## SnCdSeTe in No. 6, lattice fixed to that of SnGeSeTe
PBEsol results
average nearest-neighbour interatomic distance: 2.871 Å
first-shell ⟨d⟩ at the Cd site: 2.771 Å

## Ru$_{2}$Co$_{2}$Ni intermetallic in No. 160, lattice fixed to that of Fe$_{2}$Co$_{2}$Ni
PBEsol results
net spin moment: 0.61 μ_B/atom

## cesium copper aluminum iodide (Cs$_{2}$CuAlI$_{6}$) in No. 123
PET-OMAD-S (machine-learned potential) results
elastic stiffness coefficient c$_{44}$: 11.88 GPa

## lead scandium tantalum oxide (Pb$_{2}$ScTaO$_{6}$) in No. 123
LDA results
Hill shear modulus: 90.93 GPa
VRH-averaged elastic modulus E: 235.2 GPa
elastic stiffness coefficient c$_{11}$: 375.2 GPa
elastic stiffness coefficient c$_{12}$: 104.7 GPa
elastic stiffness coefficient c$_{13}$: 102.7 GPa

## Cd2ZrSiO6 in Fm-3m
LDA results
remark: doubtful: it includes the strain energy of another functional's geometry
E$_{form}$: -2.43 eV/atom

## palladium bismuth aluminum iodide (Pd$_{3}$Bi$_{2}$AlI$_{2}$) in No. 119
PBE+D3(BJ) results
lattice parameter along the a axis: 3.753 Å
unit-cell edge length c: 27.86 Å
density: 8.617 g/cc
average nearest-neighbour interatomic distance: 2.834 Å

## HAsTe$_{3}$ in No. 148, under 2 GPa pressure
PBE+D3(BJ) results
mean density of states in a window of roughly ±0.2 eV centred on E$_{F}$: 0.444 states/eV per atom

## lanthanum manganese aluminum oxide (La$_{3}$MnAl$_{2}$O$_{9}$) in No. 123
PET-OMat-S (machine-learned potential) results
min. optical phonon freq. at Γ (imag. as negative): 61.41 1/cm

## ordered LiTa$_{0.5}$Nb$_{0.5}$O$_{3}$ in No. 148
HSE06@PBE results
computed band gap E$_{g}$: 4.82 eV

## ordered Cs$_{0.25}$Rb$_{0.75}$Cl$_{0.5}$Br$_{0.5}$ in No. 139
PBE results
lattice parameter along the a axis: 6.959 Å
unit-cell edge length c: 14.00 Å
density: 3.038 g/cc
average nearest-neighbour interatomic distance: 3.450 Å

## ordered ScIn$_{0.5}$Al$_{0.5}$O$_{3}$ in No. 146, ordering with R3 symmetry, 46% of pairs unlike
PBE results
density: 4.778 g/cc
average nearest-neighbour interatomic distance: 2.000 Å
lattice parameter along the a axis: 5.294 Å
unit-cell edge length c: 28.16 Å

## WSSe, sheet, +4% uniaxial strain along a shortest lattice vector
r2SCAN results
electron effective mass m*: 0.29 m_e

## Sc2AlP3 in Immm
PET-OMat-S (machine-learned potential) results
min. optical phonon freq. at Γ (imag. as negative): 84.47 1/cm

## Ca2TiSiO6 in Fm-3m, +3% biaxial strain in the (001) plane
PET-OMat-S (machine-learned potential) results
average volume per atom: 10.9 Å³ per atom
experiment: unstrained Ca2TiSiO6 (Fm-3m): volume 10.17 Å³/atom (diffraction)

## Zn$_{4}$OSe$_{3}$ in No. 160
MACE-MPA-0+D3(BJ) (machine-learned potential) results
E$_{form}$: -0.77 eV/atom

## Zr$_{6}$AlSiC$_{4}$ in No. 187
PET-MAD-S 1.6 (machine-learned potential) results
incompressibility: 149 GPa

## NiAs-type BaO in P63/mmc, +1% biaxial strain in the (0001) plane
rigid-ion Morse (force field) results
average volume per atom: 21.2 Å³ per atom

## calcium aluminum nitride (Ca$_{3}$AlN$_{3}$) in No. 123
PBEsol results
average volume per atom: 15.8 Å³ per atom

## BAlAs$_{2}$ in No. 115
PET-MAD-S 1.6 (machine-learned potential) results
Hill shear modulus: 64.44 GPa
VRH-averaged elastic modulus E: 155.0 GPa
elastic stiffness coefficient c$_{11}$: 173.5 GPa
elastic stiffness coefficient c$_{12}$: 24.11 GPa
elastic stiffness coefficient c$_{13}$: 52.58 GPa
elastic stiffness coefficient c$_{33}$: 180.1 GPa

## gold gallium selenide (AuGaSe$_{2}$) in No. 156
PBE results
average nearest-neighbour interatomic distance: 2.515 Å
lattice parameter along the a axis: 4.263 Å
Ga-site bond length averaged over the 4 nearest neighbours: 2.589 Å

## In3GaSe2S2 in P3m1, -3% biaxial strain in the (0001) plane
PBE+D3(BJ) results
average volume per atom: 25.5 Å³ per atom

## SiO2 in P213, +2.4% uniaxial strain along [110]
PBE+D3 results
remark: doubtful
harmonic average of the effective mass of holes over crystal directions: 1.977 m_e

## Pb$_{3}$HfZrTiO$_{9}$ in No. 156, under biaxial strain of +2% in the (0001) plane, other dimensions fixed
revPBE results
harmonic average of the effective mass of holes over crystal directions: 1.828 m_e
strain energy E$_{s}$: 10.33 meV atom⁻¹
average in-plane stress (σ$_{xx}$ + σ$_{yy}$)/2 (tensile > 0): 5.460 GPa

## CoGa intermetallic in No. 166
PBEsol results
density: 8.820 g/cc
average nearest-neighbour interatomic distance: 2.460 Å
lattice parameter along the a axis: 2.717 Å
unit-cell edge length c: 11.37 Å
Ga-site bond length averaged over the 12 nearest neighbours: 2.588 Å

## ordered Ta$_{0.2}$Nb$_{0.8}$N in No. 166, under 8 GPa pressure
r²SCAN+rVV10 results
average volume per atom: 10.7 Å³ per atom

## L12 CuNi$_{3}$, under 8 GPa pressure
LDA (VWN) results
remark: doubtful
mean density of states in a window of roughly ±0.2 eV centred on E$_{F}$: 1.290 states/eV per atom
DOS spin polarization near E$_{F}$: -37.27 %

## ordered Sn$_{0.25}$Ge$_{0.5}$Si$_{0.25}$O$_{2}$ in No. 47
PBE0@PBE results
computed band gap E$_{g}$: 3.72 eV

## Ga2LuAlO6 in R3
HSE06@PBE results
computed band gap E$_{g}$: 5.45 eV

## hcp Ni, under biaxial strain of +3% in the (0001) plane, other dimensions fixed
revPBE results
net spin moment: 0.67 μ_B/atom
experiment: unstrained Ni (fcc, Fm-3m): saturation moment per atom 0.6 μB

## t-Se
PET-MAD-S 1.6+D3(BJ) (machine-learned potential) results
remark: doubtful: it relaxed to a cell whose proportions differ from the given one's by over 8%
average volume per atom: 27.6 Å³ per atom
experiment: volume 27.10 Å³/atom (diffraction)

## ordered Zr$_{0.25}$Ti$_{0.75}$O$_{2}$ in No. 8, +1% (010) biaxial strain
CHGNet 0.3.0 (machine-learned potential) results
strain energy E$_{s}$: 1.511 meV atom⁻¹
average in-plane stress (σ$_{xx}$ + σ$_{yy}$)/2 (tensile > 0): 1.942 GPa

## bcc W
SCAN results
incompressibility: 341 GPa
experiment: bulk modulus 310 GPa (bcc, 298 K)